Simulation summary

crystal & space group & case & expt. & theory & remark & result \\
\hline
Hf$_2$SSe$_2$Te & No. 8 & +1.2% [001] uniaxial strain & - & PBE+D3(BJ) & - & volume per atom 25 Å³/atom \\
B20 RuGe & - & - & band gap 0.15 eV (B20 cubic, ceramic, electrical resistivity) & HSE06 & doubtful: the step to a band edge, which was taken from another method's bands, may not hold here & calculated E$_g$ (direct) 0.651 eV \\
beta-Si$_3$N$_4$ & - & - & static permittivity 7.9 (β, ceramic, 298 K) & GGA-PBEsol & - & static dielectric constant ε$_0$ 8 \\
Cs2AgSbBr6 & Fm-3m & on the lattice of Cs2AgSbCl6 & - & GGA-PBEsol & - & mean NN distance 2.837 angstrom; mean Br-site bond distance (CN = 2) 2.643 angstrom \\
PbCsBr$_3$ & No. 38 & - & - & GGA-PBEsol & - & total-energy difference E − E_Pm$\bar{3}$m -10.84 meV per atom \\
WReO6 & P4/mmm & - & - & PET-MAD-S 1.6 (machine-learned potential) & - & volume per atom 13 Å³/atom \\
RuCuAl & P3m1 & at 9 GPa & - & MACE-MPA-0 (machine-learned potential) & without LO-TO splitting & highest phonon wavenumber at q = 0 (without LO–TO splitting) 328 cm⁻¹ \\
NaLiFe2Bi2 & P4mm & - & - & WC & - & magnetic moment per atom 0.8 Bohr magnetons per atom \\
ordered Ta$_{0.25}$Nb$_{0.75}$N & No. 187 & (10$\bar{1}$0)-plane biaxial strain: +1.5% & - & LDA & - & calculated electronic band gap 0.0 eV \\
BaMnPAs & I4/mmm & - & - & GGA-PBE & doubtful & electronic density of states near the Fermi level (within about 0.2 eV) 0.278 states/eV per atom \\
ZnNaAs & No. 129 & (001)-plane biaxial strain: +0.75% & - & r²SCAN & - & calculated electronic band gap 0.8 eV \\
PbSi7 & I-42m & - & - & LDA & - & arithmetic mean of the Voigt and Reuss shear moduli 50.86 GPa; modulus of elasticity (Hill average) 126.2 GPa; elastic stiffness c11 131.8 GPa; elastic stiffness c12 55.72 GPa; elastic stiffness c13 56.25 GPa; elastic stiffness c33 131.1 GPa \\
ordered In$_{0.5}$Al$_{0.5}$Sb & No. 8 & (100)-plane biaxial strain: -0.5% & - & GGA-PBE & - & calculated electronic band gap 0.0 eV \\
FeVO$_3$ & No. 146 & at the lattice parameters of CrFeO$_3$ & unstrained FeVO3 (phase not stated): saturation moment per atom 0.03 μB (4.2 K, at 11 kG, weak net moment, vibrating coil magnetometer) & revPBE & - & magnetic moment per atom 0.0 Bohr magnetons per atom \\
cubic PbTiO3 & Pm-3m & started as Pm-3m & PbTiO3 (P4mm): volume 12.67 Å³/atom (158 K, diffraction) & GGA-PBEsol & - & volume per atom 12 Å³/atom \\
tetragonal CoLa$_2$O$_4$ & No. 139 & (110) plane strained biaxially by +2%, remaining dimensions unchanged & - & GGA-PBE & - & mean NN distance 2.182 angstrom; minimum first-shell coordination distance d$_{min}$ of La 2.370 angstrom; d$_{max}$ from La to its first coordination shell 2.817 angstrom \\